Calculated properties

DFT-r2SCAN predicts that Ga2ZnGeN4 (I-42m, tetragonal) has a density ρ of 6.10 g cm⁻³, an E_hull (compound itself excluded from the hull) of 6 meV/atom and an E_coh per atom of 4.26 eV atom⁻¹.
r2SCAN+U predicts that Sc2TiO5 (Cmc21) has a shear modulus G of 72 GPa and a modulus of elasticity in tension of 189 GPa.
r2SCANh predicts that hexagonal InErO3 has an ε_s of 12.3.
PET-MAD, on structures that it relaxed and DFT didn't predicts that the (110) surface of ScAg2 (I4/mmm) (remark: on (110), with the saddle 0.52 eV below the gas) has a H2O dissociation barrier starting from the gas-phase molecule, with energies and relaxed structures from a machine-learned interatomic potential of 0.00 eV.
DFT-r2SCAN gives In6IrBa (P4/mmm, tetragonal) a formation energy from the elements of -0.41 eV atom⁻¹.
the Wannier-Mott model (on r2SCAN's masses and permittivity) gives Ga3Ba3N5 (C2/c, monoclinic) an exciton binding energy E_b (Wannier–Mott model) of 0.102 eV and an exciton radius in the hydrogenic Wannier-Mott model of 11.7 Å.
DFT-r2SCAN gives Ir6HfY5 (Cmmm, orthorhombic) a formation energy from the elements of -0.88 eV atom⁻¹.
DFT-r2SCAN predicts that filled skutterudite SnCo4Sb12 has a density ρ of 7.89 g cm⁻³, an E_hull (compound itself excluded from the hull) of 85 meV/atom, an E_coh per atom of 3.13 eV atom⁻¹ and an electronic density of states at the Fermi level N(E_F) of 0.36 per eV per atom.
r2SCAN+rVV10 gives InLuO3 (P6_3cm, hexagonal) a shear modulus G of 65 GPa and a modulus of elasticity in tension of 173 GPa.
phonons alone in r2SCAN, at 300 K gives Ti2N2F (I4/mmm, tetragonal) an electron λ_mfp (300 K, r2SCAN) of 3.3 nm.
HSE06, on the structure from r2SCANh, of the electrons alone, at long wavelengths predicts that natrotantite (Ta4Na2O11) has a HSE06 refractive index of 2.098 and a HSE06 birefringence of 0.058.
G0W0@PBEsol gives Ta2InSe4 (P-6m2, hexagonal) (start: PBEsol) an inelastic lifetime τ of 2 eV electrons from PBEsol-based G0W0 of 6.5 fs, a PBEsol+G₀W₀ inelastic mean free path (IMFP) of 2 eV electrons of 2.7 nm, a quasihole lifetime at 2 eV from one-shot GW on top of PBEsol of 4.3 fs, a hot-hole inelastic scattering length at 2 eV by G0W0 starting from PBEsol of 1.25 nm and a PBEsol+G₀W₀ inelastic mean free path (IMFP) of 5 eV electrons of 0.7 nm.
isotropic Eliashberg theory in r2SCAN gives Al3S4 (Fd-3m, cubic) a superconducting T_c within the isotropic approximation to Eliashberg theory of 0.4 K.
r2SCAN+rVV10, from the optical spectrum predicts that Y3Te4 (C2/m, monoclinic) has a conduction-electron plasma energy of 2.87 eV.
Boltzmann equation in the hybrid HSE06 gives ordered Mg0.2Zn0.8O (P3m1, trigonal) a highest-to-lowest directional ratio of lattice thermal conductivity κ_l at 300 K obtained by solving the BTE with HSE06 of 1.87, a HSE06-BTE phonon thermal conductivity at 300 K, minimised over all directions of 21.89 W m-1 K-1, an average phonon broadening relative to mode frequency at 300 K from the BTE with the HSE06 hybrid functional of 0.88 % and an average lattice thermal conductivity at 300 K (HSE06) of 34.55 W m-1 K-1.
Boltzmann equation in PBEsol predicts that wurtsalt ZrZnN2 (temperature: 300) has a PBEsol-BTE ⟨κ_lat⟩ at 300 K of 8.08 W m-1 K-1, a lattice thermal conductivity along the least conductive direction at 300 K (BTE, PBEsol) of 6.72 W m-1 K-1, a ratio of highest to lowest directional lattice thermal conductivity at 300 K from the Boltzmann transport equation with PBEsol of 1.30, a mean frequency-normalised phonon broadening at 300 K from Boltzmann transport with the PBEsol functional of 3.49 % and a coherence fraction κ_C/κ_L at 300 K (PBEsol, BTE) of 2.84 %.
r2SCAN+rVV10 gives Co2Si (Pnma) a shear modulus G of 121 GPa and a modulus of elasticity in tension of 311 GPa. When Co2Si (Pnma) is measured, the Young's modulus is 150 GPa.
HSE06's form (at 40% exact exchange) with spin-orbit coupling, on the junction's k-mesh gives ordered BiSbTe1.5Se1.5 (R3m, rhombohedral) (plane: (1 0 1), donors: 5, acceptors: 5, bias: 0.3, share: 40) a computed junction material's electronic gap including spin–orbit effects of 0.07 eV.
DFT-r2SCAN gives TaTiN (P4/nmm, tetragonal) a formation energy from the elements of -1.25 eV atom⁻¹.
DFT-r2SCAN gives In4AgCa (Cmcm, orthorhombic) a net spin moment of 0.00 Bohr magnetons per atom.
Boltzmann equation in r2SCAN+U predicts that CuCrO4 (P-1) has a fraction of the lattice thermal conductivity from wave-like tunneling at 300 K in r2SCAN with a Hubbard U correction of 6.26 % and a mode-averaged phonon linewidth normalized by frequency at 300 K in r2SCAN with a Hubbard U correction of 2.3 %.
DFT-r2SCAN gives ZrSiO4 (I41/amd) (remark: without LO-TO splitting) a highest Γ-point phonon frequency of 1011 1/cm. When it is measured, the highest zone-centre phonon is 1008 cm⁻¹ (zircon, tetragonal, Raman spectroscopy).
DFT-r2SCAN predicts that NiCoMg (Imma, orthorhombic) has a V/N of 13.2 Å^3/atom.
DFT-r2SCAN gives CaSc4Si3O13 (P63) a lattice contribution to the thermal conductivity along a at 300 K (Boltzmann transport, r2SCAN functional) of 3.11 W m-1 K-1, a lattice thermal conductivity along the b axis at 300 K (BTE, r2SCAN) of 3.11 W m-1 K-1, a c-axis κ_lat at 300 K from first-principles Boltzmann transport (r²SCAN) of 5.02 W m-1 K-1, a mean free path above which phonons carry half of the heat at 300 K (Boltzmann transport, r²SCAN) of 28.8 nm, a mean κ_lat at 300 K with no phonon–isotope scattering (r2SCAN phonon BTE) of 3.77 W m-1 K-1 and a 4-phonon to total scattering rate ratio for heat-carrying modes (phonon BTE, r2SCAN, 300 K) of 7.1 %.